Computed values

GGA-PBEsol predicts that B-Ta$_{2}$O$_{5}$ has a density of 8.736 g/cm³, a mean distance to the nearest neighbour of 1.899 Å, a lattice constant a of 12.84 Å, a lattice constant b of 4.872 Å, a lattice constant c of 5.529 Å and a β of the conventional cell of 103.7 °. When it is measured, a = 12.785, b = 4.854, c = 5.528 Å (X-ray powder diffraction, on the paper's own axes). When Ta2O5 (phase not stated) is measured, the density is 7.93 g/cm³ (298 K). GGA-PBEsol gives Mg2Zn3O5 (space group Cm) (+1.5% shear strain between [010] and [001]) a hole mass (harmonic mean over directions) of 0.773 m_e, an energy relative to the unstrained cell of 0.300 meV/atom and a shear stress of 0.542 GPa. GGA-PBEsol gives YAlO3 (space group R32) (-2% uniaxial strain along [0001]) a static dielectric constant of 18. In experiments on unstrained YAlO3 (orthorhombic, Pnma), the static permittivity is 16 (at 1 MHz). GGA-PBEsol gives SrPbTi$_{2}$O$_{6}$ (space group Pmm2) (-0.75% isotropic strain within the (010) plane) a volume of 12 Å³/atom.